DFT results

Within MACE-MPA-0 (machine-learned potential), AcCd₂BiO₆ (R3) (R3 configuration, 40% heteroatomic pairs) is found to have a volume per atom of 15.8 Å^3/atom.
Within r²SCAN, CrPt₁₂Sn₃ (P4/mmm) (using the CrNi₁₂Sn₃ cell parameters) is found to have a D(E) averaged from about 0.4 eV below to about 0.4 eV above E_F of 0.467 states/eV per atom, a spin polarization near E_F of 44.30 % and a maximum local spin moment of 2.730 μB.
Within rev-vdW-DF2, SrPdCl₆ (R3̄m) is found to have a ΔE_f of -1.30 eV per atom.
Within DFT-LDA, MoCl6 (P-31m) (at 0.5 GPa) is found to have a theoretical smallest valence-to-conduction band gap at the same k-point of 0.961 eV.
Within GGA-PBEsol, Co₄Si (I4/m) (parallel (FM) spin order) is found to have a maximum local spin moment of 1.045 μB, a D(E) averaged from about 0.4 eV below to about 0.4 eV above E_F of 1.315 states/eV per atom and a spin polarization near E_F of -31.59 %.
Within GGA-PBEsol, PtCu3 (Pmm2) (remark: doubtful: two programs disagree under PBEsol) is found to have a refractive index at a wavelength of 193 nm of 1.371.
CaAgSe₂ (P4/mmm) was studied in r2SCAN-L, where its volume per atom equals 23.6 Å^3/atom.
RbLiH2Br2Cl2 (C2) (+2.4% uniaxial strain along [010], other dimensions held) was studied in HSE, where its effective mass of electrons equals 0.44 m₀.
Ca₂NiGa₃Al₄ (P4̄m2) was studied in PET-OMat-S (machine-learned potential), where its volume per atom equals 19.3 Å^3/atom.
Within r²SCAN, MnOF (P4₁2₁2) (remark: not the ground state) is found to have a maximum local spin moment of 3.517 μB.
MnFe₂Ni₈ (C2/m) (+2.4% strain applied along the [100] axis) was studied in GGA-PBEsol, where its a equals 12.90 angstrom, its b-axis lattice constant equals 3.453 angstrom, its cell length c equals 5.541 angstrom, its mass density equals 8.885 g/cm³, its ⟨d_NN⟩ equals 2.447 angstrom and its min. Fe–1NN distance equals 2.435 angstrom.
Zr₂Au₂C (R3̄m) (using the Ti₂Au₂C cell parameters) was studied in MACE-MPA-0 (machine-learned potential), where its elastic stiffness c44 equals 90.22 GPa, its Poisson's ratio (Voigt–Reuss–Hill average) equals 0.408, its longitudinal sound velocity v_l (polycrystalline) equals 5.323 km/s, its polycrystalline transverse sound velocity equals 2.098 km/s and its Debye temperature from elastic constants equals 287.0 K.
Ga₂Se₂Te (I4₁md) (-0.5% (100) biaxial strain) was studied in MACE-MPA-0 (machine-learned potential), where its volume per atom equals 29.8 Å^3/atom. Experiment gives unstrained Ga2Se2Te (I41md) a volume of 28.26 Å³/atom (diffraction).
Within revTPSS, TaTi₂Si₂C₅ (P3m1) (remark: doubtful: it includes the strain energy of another functional's geometry) is found to have a ΔE_f of -0.07 eV per atom.
Within PBEsol+D3(BJ), Ga₃AlPAs₃ (Pmm2) is found to have a theoretical band gap of 1.14 eV.
Within GGA-PBEsol, In₂TiN₃ (Cmmm) is found to have a volume per atom of 11.7 Å^3/atom.